Calculated properties

BiLaO2Te (I4mm, tetragonal) by sX-LDA => calculated smallest direct gap 1.674 eV
La4Se3O4 (Amm2) by HSE06 => calculated smallest direct gap 2.264 eV [experiment: optical gap 1.9 eV (roughly, at an unstated temperature, by diffuse reflectance)]
Rb4HClBr2 (P2/m), on the lattice of K4HClBr2 by HSE06 => calculated smallest direct gap 5.126 eV
Ca3SiO5 (tricalcium silicate) (P-43m, cubic), with the lattice vectors of Ca3GeO5 by HSE06 => calculated smallest direct gap 4.730 eV
Br2H5N (Imm2, orthorhombic) by HSE06+D3 => calculated smallest direct gap 5.706 eV
As2Ca2KRb (P4mm, tetragonal) by DD-RSH-CAM => calculated smallest direct gap 2.482 eV
Co3Cs2KSe6 (C2/m, monoclinic), -2.4% (100) biaxial strain by B1WC => calculated smallest direct gap 1.720 eV
GePbSeTe (R3m, rhombohedral) by MVS => calculated smallest direct gap 0.776 eV
GaLi2S4Tl (I-4, tetragonal), with the lattice vectors of Li2TlGaSe4 by evGW0@r2SCAN => calculated smallest direct gap 3.051 eV
ordered Si0.5Ge0.5 (P3m1, trigonal), +1.5% (0001) biaxial strain by M05-2X => calculated smallest direct gap 2.787 eV
AsBrCa3Cl2 (P4/mmm, tetragonal) by HSE06 => calculated smallest direct gap 2.642 eV, hole mass (harmonic mean over directions) 0.429 m_e
CsLi2Sb (Fm-3m, cubic) by HSE12 => calculated smallest direct gap 1.893 eV, hole mass (harmonic mean over directions) 0.237 m_e
AgCs3MoO8W (P3m1, trigonal) by DD-RSH-CAM => calculated smallest direct gap 7.967 eV
Ge2Se3Sn2Te (Pm, monoclinic) by TASK => calculated smallest direct gap 1.163 eV
AgMgP (P4/nmm, tetragonal) by HSE06 => calculated smallest direct gap 0.192 eV
Ga7InS2Se6 (P3m1, trigonal), -2% [11-20] uniaxial strain by HSE06+D3(BJ) => calculated smallest direct gap 1.953 eV, energy relative to the unstrained cell 2.943 meV/atom, uniaxial stress, positive in tension -2.042 GPa
LiNa3O4Sr2 (Cm, monoclinic), (100) plane strained biaxially by +2%, remaining dimensions unchanged by HSE06 => calculated smallest direct gap 4.200 eV
Rb2NaRhF6 (Fm-3m) by B1WC => calculated smallest direct gap 4.043 eV
Cl6PtS2 (P-1, triclinic), at a pressure of 2 GPa by HSE06+D3(BJ) => calculated smallest direct gap 3.078 eV
AlN (aluminum nitride) (R3m, rhombohedral), +0.8% [0001] uniaxial strain by HSE06 => calculated smallest direct gap 5.603 eV [experiment: AlN (F-43m): smallest direct gap 5.93 eV (film, spectroscopic ellipsometry)]
Ruddlesden–Popper O7Sr3Ti2 (I4/mmm, tetragonal), +1.6% (001) biaxial strain by r2SCAN+D3(BJ)-ATM => calculated smallest direct gap 2.570 eV
Al2CdSeTe3 (P1, triclinic), +3% uniaxial deformation along [010], cell otherwise fixed by PBEsol => calculated smallest direct gap 1.564 eV
Sc2SeTe2 (R-3m, rhombohedral), +0.75% shear, axes [1-100] and [11-20] by rVV10 => calculated smallest direct gap 0.927 eV
As2SrZn2 (P-3m1, trigonal) by revTPSS => calculated smallest direct gap 0.465 eV
SnS (tin monosulfide) (Cmc2_1, orthorhombic), at a pressure of 1 GPa by TASK => calculated smallest direct gap 1.785 eV [experiment: SnS (orthorhombic, Pnma) at ambient pressure: smallest direct gap 1.3 eV (approximate)]
CGaLi (F-43m, cubic) by PBEsol (remark: doubtful: two programs disagree under PBEsol) => calculated smallest direct gap 1.917 eV
AuGaZr (F-43m, cubic) by HSE06 => calculated smallest direct gap 1.014 eV
AsGa2InP2 (I-4m2, tetragonal), +2.4% (001) biaxial strain by BEEF-vdW => calculated smallest direct gap 0.265 eV
ordered As2Se1.5Te1.5 (Cm, monoclinic), with the lattice vectors of Sb4Se3Te3 by r2SCAN+D3(BJ) => calculated smallest direct gap 0.432 eV
MgS2TeZn2 (Imm2, orthorhombic) by BEEF-vdW => calculated smallest direct gap 1.273 eV
MoN2Zn (P6_3/mmc, hexagonal), -1.5% (10-10) biaxial strain by TM => calculated smallest direct gap 1.637 eV
AsCoO4 (C2/m, monoclinic), at a pressure of 2 GPa by B1WC => calculated smallest direct gap 3.707 eV